half-Heusler ThNiSn
functional: SevenNet-l3i5 (machine-learned potential)
Voigt–Reuss–Hill shear modulus: 34.51 GPa
Hill Young's modulus E_H: 94.55 GPa
second-order elastic constant C11: 208.4 GPa
second-order elastic constant C12: 77.22 GPa
second-order elastic constant C44: 21.79 GPa
Poisson's ratio (Hill): 0.370

GeSn2N4 in P21/m, +3% uniaxial strain along [001]
functional: PET-OMat-S (machine-learned potential)
total energy per atom referenced to zero strain: 5.455 meV/atom
σ_uniaxial (tensile > 0): 3.842 GPa

Ca₆MgTl in R3̄m, rhombohedral, under biaxial strain of +3% in the (0001) plane
functional: SevenNet-l3i5 (machine-learned potential)
average volume per atom: 36.3 Å³/atom

alpha-LiH2N in I-4, -1.5% biaxial strain in the (110) plane
functional: r²SCAN
unit cell dimension c: 10.12 Å
density ρ: 1.245 g/cm^3
avg. NN distance r_NN: 1.280 Å
shortest H–neighbor distance in the first coordination shell: 1.018 Å
distance from hydrogen to the furthest atom in its first coordination sphere: 1.020 Å
ε_zz (z normal to the (110) plane): 0.927 %
measured: unstrained LiH2N (tetragonal, I-4): a = 5.01, c = 10.22 Å, density = 1.18 g/cm³

hexagonal Na₃Sb, +1.5% equibiaxial strain in (0001), other strain components zero
functional: PBEsol
lowest zone-centre optic mode frequency (negative when imaginary): 45.36 cm-1

YbO in Fm3̄m, cubic
functional: HSE06
calculated electronic band gap: 0.51 eV
measured: YbO (Fm-3m): band gap = 0.25 eV (film, optical absorption)

Pb₃SSeTe in Cm, monoclinic
functional: PBE
average volume per atom: 31.6 Å³/atom

AuCuSn2 in C2/m, -1% uniaxial strain along [001]
functional: PBEsol
density of states N(E) averaged over approximately E_F ± 0.4 eV: 0.366 states/eV per atom

Cu₂InGaO₄ in C2/m, monoclinic
functional: MACE-MPA-0 (machine-learned potential)
formation enthalpy: -1.35 eV atom⁻¹

CsCl-type MgAu
functional: LDA
density of states N(E) averaged over approximately E_F ± 0.2 eV: 0.264 states/eV per atom
mean Fermi velocity ⟨v_F⟩: 13.14 10⁵ m/s

Fe₂SeTe in P4mm, tetragonal, under biaxial strain of -1.2% in the (001) plane
functional: r²SCAN+rVV10
magnetization M: 1.19 Bohr magnetons per atom

Nb₂CSi in Pmmn, orthorhombic
functional: PET-OMat-S (machine-learned potential)
remark: without LO-TO splitting
highest optical phonon frequency at Γ: 684 cm-1

MgCd₇Se₃Te₅ in Cm, monoclinic, uniaxially strained by -0.5% along [010]
functional: PBE
distance from magnesium to the furthest atom in its first coordination sphere: 2.857 Å
strain averaged over the two transverse directions: 0.166 %

antiperovskite Sr₃PbO
functional: rSCAN
average volume per atom: 27.7 Å³/atom
measured: volume = 27.32 Å³/atom (diffraction)

TaNb₄N₅ in P6̄m2, hexagonal
functional: PBEsol
lattice parameter a: 2.932 Å
unit cell dimension c: 14.30 Å
density ρ: 9.710 g/cm^3
avg. NN distance r_NN: 2.214 Å

SnGeS₂ in Cm, monoclinic, under biaxial strain of +0.75% in the (001) plane
functional: LDA
average volume per atom: 21.1 Å³/atom

ZrSnSe₂Te₂, atomically thin sheet, +4.8% uniaxial strain along the shortest lattice vector
functional: r²SCAN
work function: 5.74 eV

Al3P2As in P3m1, -0.5% uniaxial strain along [0001]
functional: PBEsol
remark: without LO-TO splitting
highest optical phonon frequency at Γ: 436 cm-1

Hg₃Bi in Fm3̄m, cubic
functional: PW91
remark: doubtful
density of states N(E) averaged over approximately E_F ± 0.2 eV: 0.482 states/eV per atom

A15 Mo₃Ir, under biaxial strain of +2.4% in the (001) plane
functional: MACE-MPA-0 (machine-learned potential)
total energy per atom referenced to zero strain: 19.98 meV/atom
mean biaxial stress (tension positive): 8.188 GPa

Ti₅Nb in Pmm2, orthorhombic
functional: PBE
average volume per atom: 17.4 Å³/atom

beta-cristobalite SiO₂ in I4̄2d, tetragonal, at a pressure of 5 GPa
functional: GLLB-SC
calculated minimum direct band gap: 10.54 eV
measured: SiO2 (P42/mnm) at ambient pressure: optical gap = 8.75 eV (single crystal, 290 K, optical absorption threshold)

GaAlP₂ in Cm, monoclinic, Cm ordering, 50% unlike pairs
functional: PBEsol
energy difference ΔE with respect to the Cm arrangement having 44% dissimilar-atom pairs: 0.333 meV/atom

CoNiIn2 in P4/mmm, +2% biaxial strain in the (100) plane
functional: PBE
magnetization M: 0.12 Bohr magnetons per atom